DFT results

RuZrLiAs (No. 216) by MS2 => calculated smallest direct gap 1.327 eV
gold monosulfide (AuS) (No. 12) by HSE06+D3 => calculated smallest direct gap 2.232 eV
ordered Ga0.4Al0.2In0.4Sb (No. 160) by r²SCANh => calculated smallest direct gap 0.603 eV
SrNa2SbF (No. 123), same cell size and shape as Na2SrBiF by AK13 => calculated smallest direct gap 1.996 eV
beryllium monoxide (BeO) (No. 216) by evGW0@PBEsol => calculated smallest direct gap 10.66 eV; vs expt.: BeO (P63mc): band gap 10.6 eV
chalcopyrite zinc tin diphosphide, under 3 GPa pressure by M06-HF => calculated smallest direct gap 5.784 eV; vs expt.: ZnSnP2 (chalcopyrite, I-42d) at ambient pressure: band gap 1.6 eV (direct, approximate value)
Sc2Sr3O6 (No. 139), (001)-plane biaxial strain: +2.4% by HSE06 => calculated smallest direct gap 4.129 eV
KNa2As (Fm-3m), on the lattice of KNa2Sb by HSE12 => calculated smallest direct gap 0.814 eV
RhLuH6 (No. 166) by HSE06 => calculated smallest direct gap 2.911 eV
chalcopyrite cadmium germanium diarsenide (No. 122), [001]–[110] shear strain: +1.2% by HSE06 => calculated smallest direct gap 0.466 eV, energy relative to the unstrained cell 0.515 meV/atom, shear stress 0.539 GPa; vs expt.: unstrained CdGeAs2 (I-42d): band gap 0.53 eV (0 K)
Ti2HgCl4 (C2/m), at 2 GPa by HISS+SOC => calculated smallest direct gap 0.993 eV
GaAlN2 (P4/mmm), -1.5% uniaxial strain along [100] by SCAN0 => calculated smallest direct gap 4.827 eV
Zn2MgO3 (No. 139) by PBEsol => calculated smallest direct gap 2.720 eV; vs expt.: Zn2MgO3 (alloy, P63mc): band gap 3.99 eV (film, optical transmission)
Cu2BaTe2 (No. 164), same cell size and shape as SrCu2Te2 by DD-r²SCANH => calculated smallest direct gap 1.610 eV
ordered Ga0.8Al0.2P0.6As0.4 (No. 160), (10-10)-plane biaxial strain: -3% by AM05 => calculated smallest direct gap 0.996 eV
ordered Sr0.5Ca0.5S (No. 123) by r²SCANh => calculated smallest direct gap 3.471 eV